DFT results

Hf3TiSe8 (C2/m) | GGA-PBEsol | lowest optical phonon at the zone centre (negative if imaginary): 48.26 cm⁻¹
Ti2In (Cmcm), -1.5% biaxial strain in the (001) plane | r2SCAN meta-GGA | longest distance from In to its first shell of neighbours: 3.103 Å | strain normal to the (001) plane: 0.771 %
FeSi (Pm-3m), -1% biaxial strain in the (110) plane | HSE06 hybrid DFT | volume: 9.8 Å³ per atom
Hg3SSe2 (P3m1), -0.8% uniaxial strain along [11-20] | PBE0 (remark: doubtful: the k-mesh, or the interpolation on it, may be too coarse) | computed smallest direct gap: 0.550 eV
Hf2CuH2 (I4/mmm) | GGA-PBEsol | bulk modulus: 148 GPa
SrTe (P63/mmc) | r2SCANh | computed smallest direct gap: 3.041 eV; vs experiment: SrTe (Fm-3m): smallest direct gap 3.6 eV (optical spectroscopy)
Sc2S3 (P-3m1) | r2SCAN+D3(BJ) | lattice constant a: 3.715 Å | lattice constant c: 8.945 Å | density: 2.890 g/cm³ | mean distance to the nearest neighbour: 2.520 Å; vs experiment: Sc2S3 (Fddd): density 2.897 g/cm³ (pycnometry)
LiNbO3-type MgTiO3 (R3c) | GW (G₀W₀@HSE06) | computed band gap: 5.85 eV; vs experiment: MgTiO3 (R-3): band gap 3.7 eV (298 K)